1. KF (potassium fluoride) (Fm3̄m), external pressure of 3 GPa: PET-OMAD-S (machine-learned potential) average volume per atom 17.3 Å³/atom [expt.: KF (Fm-3m) at ambient pressure: volume = 19.11 Å³/atom (diffraction)]
2. wurtzite ZnTe (P6₃mc), external pressure of 1.5 GPa: PET-OMAD-S (machine-learned potential) average volume per atom 27.2 Å³/atom [expt.: ZnTe (P63mc) at ambient pressure: volume = 27.59 Å³/atom (diffraction)]
3. Ti₂AlC MAX phase (P6₃/mmc): SevenNet-0 (machine-learned potential) average volume per atom 14.0 Å³/atom
4. wurtzite ZnS (P63mc), -1% biaxial strain in the (0001) plane: PBEsol+D3 average volume per atom 18.4 Å³/atom [expt.: unstrained ZnS (P63mc): volume = 19.81 Å³/atom (diffraction)]
5. cubic diamond (C), +1.6% biaxial strain parallel to (001): GFN1-xTB (tight binding) average volume per atom 5.7 Å³/atom [expt.: unstrained C (Fd-3m): volume = 5.67 Å³/atom (diffraction)]
6. half-Heusler YNiSb, +3.6% biaxial strain parallel to (001): PBE average volume per atom 22.9 Å³/atom [expt.: unstrained YNiSb (F-43m): volume = 20.96 Å³/atom (diffraction)]
7. CuBr (copper bromide) (P6₃mc): PBE average volume per atom 23.7 Å³/atom [expt.: volume = 23.77 Å³/atom (diffraction)]
8. In₃BP₄ (P4̄3m): GFN1-xTB (tight binding) average volume per atom 22.4 Å³/atom
9. antifluorite Li2Se (Fm-3m): PBEsol average volume per atom 17.5 Å³/atom [expt.: volume = 18.05 Å³/atom (diffraction)]
10. fluorite-type NbH₂: LDA average volume per atom 7.6 Å³/atom [expt.: volume = 7.92 Å³/atom (diffraction)]
11. Ti₂AlN MAX phase: PBE average volume per atom 13.2 Å³/atom
12. ZrTa₂C₃ (zirconium tantalum carbide) (I4/mmm): PET-OMat-S (machine-learned potential) average volume per atom 11.8 Å³/atom
13. intermetallic LaPd₂Pb (P4/mmm): PET-OMAD-S (machine-learned potential) average volume per atom 21.7 Å³/atom
14. GaBAs₂ (P4̄m2), -1.2% [110] uniaxial strain: PET-MAD-S 1.6 (machine-learned potential) average volume per atom 17.8 Å³/atom
15. intermetallic PtCu (P6̄m2): PET-MAD-S 1.6 (machine-learned potential) average volume per atom 13.7 Å³/atom
16. EuGe2-type CaSi2 (P-3m1): r²SCAN average volume per atom 21.4 Å³/atom [expt.: volume = 22.25 Å³/atom (diffraction)]
17. B2 AuMg (Pm-3m): PBEsol average volume per atom 17.2 Å³/atom [expt.: volume = 17.48 Å³/atom (diffraction)]
18. hexagonal close-packed Zn: PET-OMat-S (machine-learned potential) (remark: doubtful: it relaxed to a cell whose proportions differ from the given one's by over 8%) average volume per atom 15.1 Å³/atom [expt.: volume = 15.21 Å³/atom (diffraction)]
19. face-centered cubic Ag, -2% biaxial strain parallel to (001): SCC-DFTB (tight binding) average volume per atom 19.2 Å³/atom [expt.: unstrained Ag (Fm-3m): volume = 17.06 Å³/atom (diffraction)]
20. BN (F4̄3m): PET-MAD-S 1.6 (machine-learned potential) average volume per atom 5.9 Å³/atom [expt.: volume = 5.91 Å³/atom (diffraction)]
21. wurtzite ZnO, +2% biaxial strain parallel to (0001): PBE average volume per atom 12.7 Å³/atom [expt.: unstrained ZnO (P63mc): volume = 11.90 Å³/atom (298 K, diffraction)]
22. hexagonal close-packed Re, +2.4% biaxial strain parallel to (0001): PBEsol average volume per atom 15.0 Å³/atom [expt.: unstrained Re (P63/mmc): volume = 14.71 Å³/atom (diffraction)]
23. CaBe2As2 (P-3m1): PET-OMAD-S (machine-learned potential) average volume per atom 17.3 Å³/atom
24. ordered Mg₀.₅Zn₀.₅S₀.₅Se₀.₅ (P3m1), external pressure of 3 GPa: MS2 average volume per atom 21.8 Å³/atom